Computed values

tetragonal Mo4YN5 (P4/mmm) was studied in PET-OMAD-S (machine-learned potential), where its cell volume per atom equals 17.7 Å3/atom.

Within DFT (PBEsol), cubic PbZrSr2O6 (Fm-3m) is found to have a cell volume per atom of 14.5 Å3/atom.

Within MACE-MPA-0 (machine-learned potential), monoclinic ZnMg3O4 (Cm) is found to have a cell volume per atom of 11.4 Å3/atom.

delta′-Al3Li (+1.5% uniaxial strain along [111], other dimensions held) was studied in CHGNet 0.3.0 (machine-learned potential), where its energy relative to the unstrained structure equals 0.972 meV per atom and its σ (uniaxial, tension positive) equals 1.343 GPa.

Within DFT (PBEsol), a sheet of CuI is found to have a mean 2D Young's modulus of 35.95 N/m.

trigonal Sn2SeCTe5 (P3m1) (on the lattice of Ge2SeCTe5) was studied in rev-vdW-DF2, where its calculated band gap equals 0.00 eV.

CoPtO2 delafossite (+3% uniaxial strain along [0001]) was studied in PET-OMat-S (machine-learned potential), where its cell volume per atom equals 10.6 Å3/atom.

Within HSE06@PBE, CdAl2Se2Te2 (C2) (+3% biaxial strain in the (001) plane) is found to have a calculated band gap of 2.19 eV.

rhombohedral Hf2ZnMgO6 (R3) (+0.5% biaxial strain in the (11-20) plane) was studied in DFT (PBEsol), where its cell volume per atom equals 11.4 Å3/atom.

Within DFT (PBEsol), Fe2InO4 (R-3m) is found to have an electronic density of states near the Fermi level (within about 0.2 eV) of 0.528 states/eV per atom, a spin polarization near EF of -86.88 % and a largest local magnetic moment (spin contribution) of 3.812 Bohr magnetons.

Within LAK, tetragonal AlCo2Ti (P4/mmm) (+2% biaxial strain in the (001) plane) (remark: doubtful) is found to have a magnetic moment of 0.28 Bohr magnetons per atom. Experiment gives unstrained AlCo2Ti (Fm-3m) a saturation moment per atom of 0.177 μB (at 4.2 or 5 K).

Within PET-OMAD-S (machine-learned potential), Cd3SSe2 (R3) is found to have a cell volume per atom of 27.0 Å3/atom.

Within revTPSS, tetragonal ZrAl2SrO6 (P4/mmm) is found to have a cell volume per atom of 10.1 Å3/atom.

trigonal SiGe7 (P3m1) (-4.5% uniaxial strain along [0001], other dimensions held) was studied in PET-OMAD-S (machine-learned potential) (remark: without LO-TO splitting), where its maximum zone-center phonon frequency (no LO-TO splitting) equals 407 cm-1.

Within DFT (PBE), trigonal CdMgSe2 (P3m1) (P3m1 order with 12% unlike pairs) is found to have an energy per atom referenced to the P63mc atomic arrangement of -1.824 meV per atom.

Within DFT (PBE), monoclinic SnSi3O8 (C2/m) (-2% biaxial strain in the (010) plane) is found to have a mh* (harmonic average over directions) of 1.321 m_0, an energy relative to the unstrained structure of 10.30 meV per atom and a half-trace of the in-plane stress tensor (compression negative) of -9.085 GPa.

Within DFT (PBEsol), NiFe (Pm-3m) is found to have an electronic density of states near the Fermi level (within about 0.2 eV) of 1.632 states/eV per atom, a spin polarization near EF of -81.75 % and a largest local magnetic moment (spin contribution) of 2.786 Bohr magnetons. In experiments on NiFe (alloy, Fm-3m), the ordered moment is 2.6 μB (for Fe, neutron diffuse scattering).

Na14MnFeO9 (P3) was studied in PBE+U, where its a-axis length equals 6.769 angstrom and its unit-cell parameter c equals 9.458 angstrom.

Within DFT (PBE), rhombohedral GeSi4C5 (R3m) (on the lattice of SnSi4C5) is found to have a calculated band gap of 1.59 eV.

tetragonal Fe2LuSi3 (I4/mmm) was studied in DFT (PBE), where its largest local magnetic moment (spin contribution) equals 0.980 Bohr magnetons.

Within r2SCAN meta-GGA, RbZnCO3F (P-6m2) is found to have an electron effective mass m* of 0.41 m_0.

cubic AgCl (F-43m) (+1% uniaxial strain along [110]) was studied in GFN1-xTB (tight binding), where its cell volume per atom equals 27.7 Å3/atom. Measurements on unstrained AgCl (Fm-3m) find a volume of 21.33 Å³/atom (diffraction).

Within PBE+U, tetragonal V3Y2Na2O10 (I4/mmm) is found to have a formation energy of -2.81 eV atom⁻¹.

Within GW (G0W0 from PBE), C (Fd-3m) is found to have a calculated minimum direct band gap of 7.436 eV. In experiments on C (Fd-3m), the smallest direct gap is 7.3 eV (diamond, 298 K).